PbSnO3 (space group R-3c) / DFT-r2SCAN / volume per atom: 13.5 Å^3/atom; vs measured: PbSnO3 (Fd-3m): volume = 15.39 Å³/atom (diffraction)
molybdenum(III) oxide (Mo2O3) (space group R-3c, No. 167) / PET-OMAD-S (machine-learned potential) / volume per atom: 10.4 Å^3/atom
V3Ru2Ga2 (space group R-3m, No. 166) / PET-OMAD-S (machine-learned potential) / volume per atom: 13.3 Å^3/atom
Cs3RbSr4Sb4 (space group I4mm, No. 107) / DFT-r2SCAN / volume per atom: 47.9 Å^3/atom
NbMoAs2 (space group Pc, No. 7) / DFT-r2SCAN / volume per atom: 16.8 Å^3/atom
YLu2AlN (space group P4/mmm, No. 123) / DFT-r2SCAN / volume per atom: 20.4 Å^3/atom
Sr2CoVO6 (space group Fm-3m) / DFT-PBEsol / volume per atom: 10.7 Å^3/atom
CsNaLaRuO6 (space group F-43m) / DFT-PBEsol / volume per atom: 15.3 Å^3/atom
MgHg2Se3 (space group Cm, No. 8) / DFT-HSE06 / volume per atom: 28.4 Å^3/atom
Sr2SnSb2 (space group P4/mbm, No. 127) / DFT-r2SCAN / volume per atom: 32.8 Å^3/atom
SbTeSe (space group P-1, No. 2) / SOGGA (remark: doubtful: the k-mesh, or the interpolation on it, may be too coarse) / volume per atom: 27.7 Å^3/atom
Rb2Na2Pb4Sb3As (space group Cm, No. 8) / PET-MAD-S 1.6 (machine-learned potential) / volume per atom: 35.4 Å^3/atom
Rb2Li2STe (space group P4mm, No. 99) / DFT-r2SCAN / volume per atom: 28.0 Å^3/atom
Hf3ZrV4C6N2 (space group Pm, No. 6) / DFT-HSE06 / volume per atom: 10.4 Å^3/atom
IrSbTe (space group P213, No. 198) / DFT-PBEsol / volume per atom: 21.9 Å^3/atom
CaPb4S5 (space group Immm, No. 71) / PET-OMat-S (machine-learned potential) / volume per atom: 26.4 Å^3/atom